Simulation summary

hcp Ag in P6₃/mmc / GGA-PBEsol / lattice constant a 2.865 Å / lattice constant c 4.695 Å / density 10.73 g/cm³ / mean distance to the nearest neighbour 2.865 Å / shortest distance between two atoms 2.865 Å [expt.: a = 2.93, c = 4.79 Å (diffraction); Ag (Fm-3m): density = 10.5 g/cm³ (bulk)]
Cd₃Zn₃S₄Se₂ in P3m1 / GGA-PBE / hole mass (harmonic mean over directions) 0.331 m_e